Co3Si (Cmcm, No. 63), (010) face, 7.3 Å film
functional: DFT-HSE06
remark: doubtful: the cells may be in different spin or electronic states, so their differences needn't come from the stated change
net spin moment: 1.22 μ_B/atom

alpha-Ga2O3 (R-3c, No. 167), Pd_Ga, 1 in 16
functional: r2SCAN+D3(BJ)-ATM
substitutional energy: 4.96 eV

KBaSb (F-43m, No. 216)
functional: PET-MAD-S 1.6 (machine-learned potential)
G_VRH: 11.12 GPa
VRH-averaged elastic modulus E: 28.11 GPa
C11: 38.87 GPa
C12: 10.37 GPa
C44: 9.41 GPa
ν (Hill average): 0.264

langasite-type Sr3Fe3Si2SbO14
functional: DFT-r2SCAN
remark: not the ground state
a-axis length: 8.327 angstrom
c lattice constant: 5.159 angstrom
experiment: a = 8.289, c = 5.144 Å (295 K, X-ray powder diffraction)